How well do first-principles methods describe C19H16N2O4 (P1)?

Volume
- calculated, r2SCAN+rVV10: 9.02 Å³/atom
- measured: 9.48 Å³/atom (298 K, diffraction)